Computed values

orthorhombic CaScO(BO₃) in Pnma by DFT-r2SCAN -> mean atomic volume 11.5 Å^3/atom [measured: volume 11.65 Å³/atom (296 K, diffraction)]
triclinic Pd₄Cu₅Al in P1̄, (122) face by RPBE -> energy of adsorption of CO (GGA-RPBE) -0.98 eV